Computed values

1. Ag1 Au3 Cu4 Pt6 (P1): r²SCAN N(E) within ~0.4 eV of E_F 0.585 states/eV per atom, energy of mixing ΔE_mix (reference states: Pt₃Ag₂Cu₂ and Pt₃Au₂Cu₂, both in space group C2/m) -2.500 meV atom⁻¹
2. (0 0 1)-oriented Co6 Mn5 Si1 surface (Immm), 5.9 Å slab: GGA-PBEsol N(E) within ~0.2 eV of E_F 1.193 states/eV per atom, spin polarisation near the Fermi level 24.80 %, largest on-site spin moment 3.242 μ_B
3. As2 In6 N3 P1 (P31m): r²SCAN cell volume per atom 21.1 A^3/atom
4. β-TeO₃: HSE (remark: doubtful) formation energy from the elements -0.78 eV/atom [expt.: formation enthalpy -348 kJ/mol (298 K)]
5. Al2 Nb1 O8 Ta1 (Cm): SevenNet-l3i5 (machine-learned potential) bulk modulus B 176 GPa
6. antiperovskite Cr₃GaN: PBEsol+DMFT largest persistent d-electron local moment in the paramagnet 0.729 μ_B, maximum short-time (τ = 0) d-shell moment 2.140 μ_B
7. LaSe2 (Pma2): r²SCAN calculated largest spacing between adjacent energy levels near the Fermi level 0.466 eV, calculated energy gap between occupied and unoccupied states 0.466 eV [expt.: LaSe2 (P21/c): band gap 1.06 eV (film, optical transmission)]
8. Al6 Cu3 Ni2 Pt1 (Fmm2), iron-on-aluminum substitution (next to 6 Al, 2 Cu, 4 Ni and 2 Pt), on 1 of 12 sublattice sites: BEEF-vdW N(E) within ~0.4 eV of E_F 0.356 states/eV per atom, spin polarisation near the Fermi level -21.54 %, total spin magnetic moment of the cell 3.164 μ_B, largest on-site spin moment 2.755 μ_B
9. Ru4RhNi (P3m1), (11-20) surface, 5.3 Å film: r2SCAN+rVV10 (remark: doubtful) magnetic moment per atom 0.45 μB per atom
10. As2 Cu1 Pd1 Sr2 (P6̄m2), lanthanum-on-strontium substitution, on 1 of 8 sublattice sites: HISS (remark: doubtful) N(E) within ~0.4 eV of E_F 0.113 states/eV per atom
11. PdAu6 (P4/mmm), Hg substituting for Au (10-fold site), 1 in 24: r2SCAN+SOC N(E) within ~0.4 eV of E_F 0.292 states/eV per atom
12. Zr2TiC2 (C2/m), (010) surface, 7.0 Å film: r2SCAN+SOC electron work function 3.68 eV
13. FeNi2 (Cmcm), (001) surface, 8.7 Å film: GGA-PBEsol magnetic moment per atom 1.37 μB per atom
14. α-PbO2-type MnF₂: HSE calculated largest spacing between adjacent energy levels near the Fermi level 4.864 eV, calculated energy gap between occupied and unoccupied states 4.864 eV, largest on-site spin moment 4.445 μ_B [expt.: MnF2 (phase not stated): band gap 9.9 eV (polymorph uncertain); MnF2 (rutile, P42/mnm): ordered moment 5 μB (for Mn)]
15. Mg3Ir2Ag (P4/mmm), (110) surface, 6.7 Å film: MS-PBEl calculated electronic band gap 0.00 eV
16. Ir1 Ni1 Y2 (Fm3̄m), calcium-on-yttrium substitution, on 1 of 16 sublattice sites: PET-OMAD-S (machine-learned potential) substitution energy 0.85 eV
17. As4 Ga3 In1 (Pm), neutral native indium interstitial, 32-atom host supercell, chemical potentials taken from the elemental phases: r2SCAN+rVV10 (remark: doubtful: a label or description may not fit the structure that was computed) formation energy E_f 2.87 eV
18. geikielite (MgTiO₃), hafnium-on-magnesium substitution, on 1 of 8 sublattice sites: r²SCAN total spin magnetic moment of the cell 1.999 μ_B, largest on-site spin moment 0.276 μ_B
19. Au5Ag2Zn5 (C2/m), neutral Au vacancy (next to 2 Ag, 3 Au and 7 Zn), 36-atom cell, from the pure elements: r2SCAN+D4 formation energy E_f 0.95 eV
20. Hf1 Sc1 Zn3 Zr1 (I4/mmm): HSE12s cell volume per atom 18.6 A^3/atom
21. CsRbAuCl (R3m), (11-20) surface, 12.0 Å film: HSE calculated electronic band gap 3.13 eV
22. Al1 Ga3 S4 Se4 Zn2 (P222): SevenNet-l3i5 (machine-learned potential) Hill shear modulus 24.53 GPa, E_VRH 62.44 GPa, highest phonon frequency at q = 0 for the cell used in the calculation 410.2 1/cm, energy of mixing ΔE_mix (reference states: ZnGa₂Se₂S₂ and ZnAl₂Se₂S₂, both in space group P4̄2m) -9.397 meV atom⁻¹, Poisson's ratio (Voigt–Reuss–Hill average) 0.273, longitudinal sound velocity v_l (polycrystalline) 4.335 km s⁻¹
23. (1 0 0)-oriented Fe5 Ir1 surface (Cmmm), 8.1 Å slab: HSE (remark: doubtful: it includes the strain energy of another functional's geometry) surface formation energy 2.29 J m⁻²
24. (0 1 0)-oriented Ag7 Au2 Ga2 surface (C2/m), 4.0 Å slab: HSEsol calculated electronic band gap 0.00 eV
25. Pt1 Ru4 (P6₃/mmc): optB88-vdW N(E) within ~0.4 eV of E_F 0.948 states/eV per atom
26. Mg1 Pb1 S3 Sn1 (P3m1), aluminum-on-tin substitution (site 1 of 2), on 1 of 8 sublattice sites: rMS-RPBEl (remark: doubtful: it includes the strain energy of another functional's geometry) substitution energy -0.50 eV
27. Hf3Cu (P4/mmm), (110) surface, 6.6 Å film: MS-PBEl electron work function 3.81 eV
28. ZrIr (Cmcm): LDA (remark: doubtful: it includes the strain energy of another functional's geometry) formation energy from the elements -0.87 eV/atom
29. As2 Mg1 Pd7 Sb2 (C2/m): r²SCAN cell volume per atom 19.0 A^3/atom
30. Al8P5Bi3 (Pm): MACE-MPA-0 (machine-learned potential) formation energy from the elements -0.28 eV/atom
31. Ba1 Ge2 Y1 Zn2 (P6₃/mmc), neutral yttrium monovacancy, 36-atom simulation cell: HSE N(E) within ~0.4 eV of E_F 0.358 states/eV per atom
32. As1 Ga2 In3 Sb4 (Imm2): HSE (remark: doubtful: it includes the strain energy of another functional's geometry) formation energy from the elements -0.25 eV/atom